According to DFT-PBEsol, a (110)-oriented surface of zinc(II) selenide (ZnSe) (t_film = 6.1 Å) has an electron affinity of 3.74 eV. When the (110) surface of ZnSe (F-43m) is measured, the electron affinity is 4.12 eV ((110) face, photoemission ionisation energy minus band gap).

According to DFT (r2SCAN), a (11-20) film of MgCdS2 (about 8 Å thick ({110} on the underlying cubic axes), with Se for the outermost S) has an electron affinity of 3.71 eV.

At the PBE0@PBE level, an ultrathin sheet of stannous oxide (SnO) (Pmn2₁, No. 31) (N = 3 layers) shows an electron affinity of 2.72 eV. In the lab, SnO (P4/nmm) shows an electron affinity of 3.8 eV (printed film about 4 nm thick, UPS).

According to DFT-PBEsol, an ultrathin sheet of Ga₆Te₃Se₂S (remark: doubtful) has an electron affinity of 4.25 eV.

At the rev-vdW-DF2 level, an ultrathin sheet of GeBiSbTe₄ (R3m, No. 160) (number of layers: 1) shows an electron affinity of 4.36 eV.

At the DFT (LDA) level, the (11-20) surface of wurtzite GaP (P63mc) (9.6 Å film) shows an electron affinity of 4.16 eV. As measured, GaP (F-43m) has an electron affinity of 4 eV (300 K).

According to PBE+D3(BJ), CdHgSe₂(11-20) surface (P3m1, No. 156) (t_film = 8.8 Å) has an electron affinity of 4.58 eV.

At the PW91 level, GeSc₂Se₂Te₂(100) surface (Imm2, No. 44) (t_film = 8.5 Å) shows an electron affinity of 4.13 eV.

According to PBE0@PBE, an ultrathin sheet of In₈Te₂Se₅S (Pm, No. 6) (number of layers: 1) has an electron affinity of 3.73 eV.

According to DFT (LDA), α-PbO2-type stannic oxide(001) surface (Pbcn, No. 60) (t_film = 7.9 Å) has an electron affinity of 6.86 eV. As measured, SnO2 (P42/mnm) has an electron affinity of 5 eV.

At the PBEsol+D3(BJ) level, GaAlAs₂(010) surface (Pmc2₁, No. 26) (t_film = 20.8 Å) shows an electron affinity of 3.99 eV.

At the DFT-PBEsol level, orthorhombic lithium magnesium nitride(001) surface (t_film = 12.5 Å) shows an electron affinity of 2.41 eV.